* FePt₃Ni₂ in Pmmm: DFT (PBE) lattice constant a 2.717 Å, unit-cell parameter b 3.678 Å, c-axis length 16.34 Å, crystallographic density D_x 15.43 g/cm3, ⟨d_NN⟩ 2.649 Å, minimum first-shell coordination distance d_min of Ni 2.645 Å
* SnWO₅ in I4mm: DFT (PBE) lattice constant a 5.341 Å, c-axis length 9.383 Å, crystallographic density D_x 4.747 g/cm3, ⟨d_NN⟩ 1.872 Å
* ordered PtNiGe₀.₅Si₁.₅ in Pm, +2.4% axial strain in the [001] direction: DFT (PBE) lattice constant a 5.440 Å, unit-cell parameter b 3.460 Å, c-axis length 6.060 Å, crystallographic density D_x 9.674 g/cm3, ⟨d_NN⟩ 2.376 Å, minimum first-shell coordination distance d_min of Ni 2.317 Å
* Hf2Zr3N5 in R-3m, +2.4% uniaxial strain along [1-100]: DFT (PBEsol) lattice constant a 3.251 Å, c-axis length 39.06 Å, crystallographic density D_x 9.911 g/cm3, ⟨d_NN⟩ 2.249 Å, minimum first-shell coordination distance d_min of N 2.232 Å, longest N bond length in the first coordination shell 2.323 Å
* ordered Na₃.₅Li₀.₅B₂O₅ in P1: DFT (PBE) lattice constant a 6.437 Å, unit-cell parameter b 6.524 Å, c-axis length 6.710 Å, crystallographic density D_x 2.421 g/cm3, ⟨d_NN⟩ 1.708 Å, minimum first-shell coordination distance d_min of Li 2.015 Å
* CuSnCd₂Se₄ in C2/m, pressure: 12 GPa: DFT (PBE) lattice constant a 12.80 Å, unit-cell parameter b 3.819 Å, c-axis length 6.523 Å, crystallographic density D_x 7.642 g/cm3, ⟨d_NN⟩ 2.626 Å, average of the 6 shortest interatomic distances from the Cu site 2.564 Å
* TaWSe2Te2 in P3m1, +1.5% biaxial strain in the (0001) plane: PBE+D3(BJ) lattice constant a 3.479 Å, c-axis length 26.31 Å, crystallographic density D_x 9.370 g/cm3, ⟨d_NN⟩ 2.654 Å, minimum first-shell coordination distance d_min of W 2.565 Å, longest W bond length in the first coordination shell 2.726 Å
* AlB₃N₄ in Imm2, pressure: 1 GPa: PBE+D3(BJ) lattice constant a 2.635 Å, unit-cell parameter b 12.87 Å, c-axis length 4.701 Å, crystallographic density D_x 2.406 g/cm3, ⟨d_NN⟩ 1.498 Å, minimum first-shell coordination distance d_min of N 1.365 Å
* LuFeSn₃Ge in Cmmm: DFT (PBE) lattice constant a 4.283 Å, unit-cell parameter b 28.27 Å, c-axis length 4.392 Å
* MgZn₂O₃ in Cmc2₁, ε_biax = -1.5% in the (001) plane: DFT (PBE) lattice constant a 3.248 Å, unit-cell parameter b 16.78 Å, c-axis length 5.339 Å, crystallographic density D_x 4.635 g/cm3, ⟨d_NN⟩ 1.981 Å, minimum first-shell coordination distance d_min of Mg 1.973 Å
* 2H-copper aluminum oxide in P6₃/mmc, pressure: 5 GPa: DFT (PBEsol) lattice constant a 2.818 Å, c-axis length 11.23 Å, crystallographic density D_x 5.266 g/cm3, ⟨d_NN⟩ 1.855 Å, minimum first-shell coordination distance d_min of O 1.843 Å, longest O bond length in the first coordination shell 1.892 Å; vs lab value: CuAlO2 (P63/mmc) at ambient pressure: a = 2.858, c = 11.293 Å (diffraction); CuAlO2 (rhombohedral, R-3m) at ambient pressure: density = 5.104 g/cm³ (X-ray)
* ordered Hf₀.₅Zr₀.₅O₂ in Pmmn, -0.5% axial strain in the [100] direction: DFT-LDA lattice constant a 3.527 Å, unit-cell parameter b 3.555 Å, c-axis length 10.19 Å, crystallographic density D_x 8.671 g/cm3, ⟨d_NN⟩ 2.061 Å, minimum first-shell coordination distance d_min of Zr 2.065 Å
* Cu3CSe in Pmmm, +1.5% uniaxial strain along [100]: DFT (PBE) lattice constant a 2.832 Å, unit-cell parameter b 3.834 Å, c-axis length 6.461 Å, crystallographic density D_x 6.665 g/cm3, ⟨d_NN⟩ 2.096 Å, minimum first-shell coordination distance d_min of Cu 1.917 Å
* Eu₂NbC₂ in P4₂/mnm: PBE+U lattice constant a 6.060 Å, c-axis length 10.77 Å
* CaPd₂As₂ in I4/mmm, ε_biax = +3% in the (001) plane: DFT (PBEsol) lattice constant a 4.409 Å, c-axis length 9.816 Å, crystallographic density D_x 7.010 g/cm3, ⟨d_NN⟩ 2.657 Å, minimum first-shell coordination distance d_min of Ca 3.299 Å, longest Ca bond length in the first coordination shell 3.354 Å; vs lab value: unstrained CaPd2As2 (I4/mmm): a = 4.299, c = 10.102 Å
* h-ScN in P63/mmc, -2% uniaxial strain along [0001]: DFT (PBEsol) lattice constant a 3.707 Å, c-axis length 4.364 Å, crystallographic density D_x 3.770 g/cm3, ⟨d_NN⟩ 2.140 Å, minimum first-shell coordination distance d_min of Sc 2.140 Å, longest Sc bond length in the first coordination shell 2.182 Å; vs lab value: unstrained ScN (B1, Fm-3m): density = 4.21 g/cm³